Simulation summary

Compound & Symmetry & System & Theory & Result & lab value \\
\hline
Co4B3 & C2/c & at 7.5 GPa & PBEsol & length of lattice vector a 6.204 Å; lattice parameter b 4.807 Å; c 7.487 Å; density ρ 8.120 g/cm^3; mean NN distance 1.929 Å; shortest Co–X distance (X in the first shell) 1.960 Å & - \\
pyrite-type osmium diselenide & - & - & MACE-MPA-0 (machine-learned potential) & average volume per atom 18 Å^3/atom & volume 17.52 Å³/atom (diffraction) \\
Ba$_{2}$VO$_{3}$F & P4/nmm & - & PBE+U & length of lattice vector a 4.035 Å; c 14.02 Å & - \\
NaLaHf$_{2}$S$_{6}$ & Amm2 & - & PBE & theoretical electronic band gap 0.9 eV & - \\